Simulation summary

Mg3S4Zn [P3m1]; r2SCAN; heat of formation: -1.48 eV atom⁻¹
AlNbO6Pb2 [Pmm2]; MACE-MPA-0 (machine-learned potential) (remark: without LO-TO splitting); highest-frequency Γ mode without LO–TO splitting: 651 cm⁻¹
Ge4STe3, two-dimensional crystal, ε_biax = +2.4% in plane; PBE0@PBE; valence band maximum below the vacuum level: 5.13 eV
Ir2PdPtSi4 [Pm], biaxially strained by +1.6% in the (001) plane; r2SCAN; mean atomic volume: 14.9 A^3/atom
orthorhombic SbZn, at p = 4 GPa; HSE06@PBE; calculated smallest direct gap: 1.146 eV
Ga2Sr [P6/mmm], uniaxial [1-100] strain of -1.5%; PBEsol; density of states within about 0.2 eV of the Fermi energy: 0.437 states/eV per atom; mean Fermi velocity ⟨vF⟩: 5.646 10⁵ m/s; elastic strain energy: 2.073 meV atom⁻¹; uniaxial stress σ (positive in tension): -1.791 GPa
O6PbSnTiZr [Pmm2]; MACE-MPA-0 (machine-learned potential) (remark: doubtful: it relaxed to a cell whose proportions differ from the given one's by over 8%); heat of formation: -2.52 eV atom⁻¹
alpha-BeCl2, +4.5% axial strain along [001] at fixed cross-section; r²SCAN+D3(BJ); harmonic mean of the directional hole effective masses: 2.624 m_e; elastic strain energy: 9.529 meV atom⁻¹; uniaxial stress σ (positive in tension): 3.396 GPa
SrPbTi2O6 [P4/mmm], +1% biaxial strain in the (001) plane; LDA; electron effective mass: 0.59 m_e
AgF6TiTl2 [Fm-3m], biaxially strained by +1.5% in the (001) plane; LDA (remark: doubtful); density of states within about 0.2 eV of the Fermi energy: 0.665 states/eV per atom
O6Pb3Te [Cmcm], with the lattice vectors of Pb3SeO6; PBE0@PBE; calculated band-gap energy: 2.20 eV
Ag2Si2Sr [I4/mmm], (001)-plane biaxial strain: +3%, cell clamped out of plane; PBEsol; mean NN distance: 2.679 Å; shortest Ag–X distance (X in the first shell): 2.642 Å; maximum first-shell Ag–neighbour separation r_max: 2.642 Å
CdB2ZrO6 [R-3], +2% biaxial strain in the (0001) plane; rVV10; harmonic mean of the directional hole effective masses: 1.259 m_e
D022 Al3Ti [I4/mmm]; r2SCAN; mean atomic volume: 15.6 A^3/atom
MoW7 [C2/m], biaxially strained by -1.2% in the (001) plane; PET-OMAD-S (machine-learned potential); elastic strain energy: 6.647 meV atom⁻¹; mean in-plane stress (negative in compression): -5.693 GPa
MnFe2 [P-3m1], -1.5% biaxial strain in the (10-10) plane; PBE; calculated band-gap energy: 0.00 eV
BiBr9Cs3Sb [P3m1], +1.12% [11-20]/[1-100] shear strain; PBEsol; mean NN distance: 3.002 Å; shortest Sb–X distance (X in the first shell): 2.653 Å; maximum first-shell Sb–neighbour separation r_max: 2.925 Å
W2N [P-31m], +1% biaxial strain in the (0001) plane; PET-OMat-S (machine-learned potential); mean atomic volume: 12.5 A^3/atom
AlAsIr2Pd2 [P4mm]; PBEsol; density of states within about 0.2 eV of the Fermi energy: 0.546 states/eV per atom
Pb11Bi [Pmm2]; PET-MAD-S 1.6 (machine-learned potential); mean atomic volume: 31.4 A^3/atom
AlAs2Ga2P [P3m1]; WC; heat of formation: -0.41 eV atom⁻¹
CoPdSi4 [P4/mmm]; PBEsol; mass density: 5.504 g/cc; mean NN distance: 2.337 Å; unit-cell edge length a: 3.787 Å; c: 5.840 Å; ⟨dNN⟩ (Pd site, 8-fold coordination): 2.479 Å
BaLaLiO6Te [F-43m], at p = 8 GPa; PBE (remark: doubtful); harmonic mean of the directional hole effective masses: 1.209 m_e
AgPtRu2 [P3m1], biaxially strained by +1.5% in the (0001) plane; r2SCAN; strain perpendicular to the (0001) plane: -1.100 %
Co2PdSi6 [P-3m1]; PET-OMat-S (machine-learned potential); softest optical mode frequency at q = 0 (negative if unstable): 74.97 cm⁻¹
AlTi [R-3m]; PBE; mass density: 3.698 g/cc; mean NN distance: 2.866 Å; unit-cell edge length a: 2.884 Å; c: 14.00 Å; shortest interatomic distance involving Al: 2.866 Å [measured: AlTi (P4/mmm): density = 3.9 g/cm³]
La3NbO14TaY3 [P1], (001)-plane biaxial strain: +1.6%, cell clamped out of plane; PBEsol; mean NN distance: 2.112 Å; shortest O–X distance (X in the first shell): 1.947 Å; maximum first-shell O–neighbour separation r_max: 2.484 Å
FeGdPt [Imma], biaxially strained by +2.4% in the (001) plane; PET-OMat-S (machine-learned potential); mean atomic volume: 18.2 A^3/atom
Si7Sn [Cm], uniaxial [100] strain of +1.5%; PET-OMAD-S (machine-learned potential); mean atomic volume: 21.7 A^3/atom
TaW2MoSe8 [Pmm2]; r²SCAN+rVV10 (remark: doubtful); density of states within about 0.4 eV of the Fermi energy: 0.240 states/eV per atom
rocksalt AgCl, biaxially strained by +1.6% in the (111) plane; WC+SOC; calculated smallest direct gap: 2.924 eV [measured: unstrained AgCl (Fm-3m): smallest direct gap = 5.1 eV (roughly, at an unstated temperature, from the absorption edge)]
wurtzite InSb; PET-OMat-S (machine-learned potential) (remark: without LO-TO splitting); highest-frequency Γ mode without LO–TO splitting: 163 cm⁻¹ [measured: InSb (F-43m): highest zone-centre phonon = 184.8 cm⁻¹]